Computed values

compound; space group; case; functional; volume [Å^3/atom]; expt.
Nb2IrPt5; I4/mmm; -2% uniaxial strain along [100]; HSE06; 15.2; -
rhombohedral Sn3SeS5; R3; -1.5% [11-20] uniaxial strain; rVV10; 24.1; -
tetragonal Pt2CuGa; P4/mmm; -; HSE06; 14.0; -
CaSbO2Cl; P21/m; +2% biaxial strain in the (001) plane; r²SCAN; 19.6; -
TiGe2; P6222; -; SevenNet-0 (machine-learned potential); 16.1; TiGe2 (Fddd): volume = 15.97 Å³/atom (diffraction)
trigonal Al3BAs3Sb; P3m1; -; r²SCAN; 22.2; -
trigonal ordered Sn0.375Ge0.25Si0.375; P3m1; -; PET-OMat-S (machine-learned potential); 26.8; -
Ti2AlN MAX phase; -; -; PBEsol; 12.9; -
hexagonal RbInPH; P6_3mc; -; PET-OMAD-S+D3(BJ) (machine-learned potential); 22.9; -
orthorhombic ordered In0.25Ga0.75P0.25Sb0.5As0.25; Pmm2; -1% [001] uniaxial strain; LDA; 25.3; -
orthorhombic LaAlSe2; Pmn2_1; -; PET-OMat-S (machine-learned potential); 24.6; -
tetragonal ZrTiZn; I4mm; -; HSE06; 18.4; -